crystal & space group & system & expt. & theory & remark & cell volume per atom [A^3/atom] \\
\hline
beta-tin nitride & - & - & - & DFT-PBEsol & - & 16.6 \\
GdCo₄C & P6/mmm & - & - & PBE+U & - & 12.2 \\
BaSrRuO₄ & I4mm & biaxial ε∥ = +1%, (001) plane & - & DFT-PBEsol & - & 14.3 \\
MgCr₂O₄ (magnesium chromite) & I4₁/amd & - & volume 10.31 Å³/atom (diffraction) & DFT-PBE & - & 10.5 \\
rutile nickel fluoride & - & biaxial ε∥ = -1.2%, (001) plane & unstrained NiF2 (P42/mnm): volume 11.11 Å³/atom (diffraction) & DFT-PBEsol & - & 10.8 \\
TiGe2O6 & C222 & - & - & rigid-ion Morse (force field) & - & 17.8 \\
NaH (sodium hydride) & Fm-3m & ε_[001] = -2.4%, uniaxial & unstrained NaH (Fm-3m): volume 14.53 Å³/atom (diffraction) & PBE+D3(BJ) & - & 13.0 \\
La₂FeAlO₆ & I4/m & biaxial ε∥ = +3%, (110) plane & - & DFT-PBE & doubtful: the cells may be in different spin or electronic states, so their differences needn't come from the stated change & 12.0 \\
HfMo₂N₃ & P6₃/mmc & biaxial ε∥ = +1%, (11-20) plane & - & DFT-r2SCAN & - & 10.7 \\
NaCl-type gallium arsenide & - & - & GaAs (F-43m): volume 22.59 Å³/atom (diffraction) & SCAN & - & 18.8 \\
In3GaSe4 & P3m1 & - & - & PET-MAD-S 1.6+D3(BJ) (machine-learned potential) & - & 28.2 \\
orthorhombic lanthanum vanadite & - & ISPIN = 1 & LaVO3 (Pnma): volume 12.08 Å³/atom (diffraction) & DFT-PBE & - & 11.9 \\